rVV10+SOC predicts that a 2D sheet of rhombohedral uranium difluoride dioxide (UO₂F₂) (R3̄m, no. 166) (1 layer) has a calculated energy band gap of 1.79 eV.
r2SCAN predicts that a tetragonal CoLaPdSb₂(110) slab (P4/nmm, no. 129) (4.5 Å film) has a calculated energy band gap of 0.00 eV.
HSE06 predicts that tetragonal ScTeY (P4/nmm, no. 129) has a calculated energy band gap of 0.00 eV.
HSE06 gives the (10-10) surface of Y3NiAl3Ge2 (P-62m) (17.9 Å film) a calculated energy band gap of 0.00 eV.
HSE06 predicts that the (110) surface of ScZrIrAg (F-43m) (4.7 Å film) has a calculated energy band gap of 0.00 eV.
HISS gives a tetragonal Ag₄Pt₅(100) slab (I4/mmm, no. 139) (8.5 Å film) a calculated energy band gap of 0.00 eV.
r2SCAN predicts that trigonal Al₂As₃Ga₃N₃Sb (P31m, no. 157) (remark: doubtful: the cells may differ in a second way, such as a distortion that only some of them made, so their differences needn't come from the stated change) has a calculated energy band gap of 0.00 eV.
optPBE-vdW predicts that a 2D sheet of monoclinic Cl₄ORuTl (C2/m, no. 12) (1 layer) has a calculated energy band gap of 0.00 eV.
PBEsol+DMFT predicts that the (110) surface of ScTiO (P4/nmm) (6.6 Å film) has a calculated energy band gap of 0.00 eV.
HSE06 predicts that monoclinic Ba₈Ga₂Zn (C2/m, no. 12) has a calculated energy band gap of 0.00 eV.
HSE06 predicts that a film, in (112̄0) orientation, of ordered Ba₀.₅Sr₀.₅F (about 9 Å thick (on the ordered crystal's own axes), with Ra for the outermost Ba) has a calculated energy band gap of 0.00 eV.
HSE06 predicts that orthorhombic BaCu₂P₄ (Fddd, no. 70) has a calculated energy band gap of 0.73 eV.
SCAN gives magnesium metagermanate ilmenite a calculated energy band gap of 4.70 eV. Experimentally, MgGeO3 (Pbca) has an optical gap of 5.68 eV (polycrystal, 295 K, diffuse reflectance).
HSE06 gives MgHfTiO5 (Cmc21) a calculated energy band gap of 4.93 eV.
HSE06 gives orthorhombic calcium dihydride a calculated energy band gap of 4.06 eV.
HSE06 predicts that an orthorhombic Ag₂GaInSr(010) slab (Imm2, no. 44) (6.7 Å film) has a calculated energy band gap of 0.00 eV.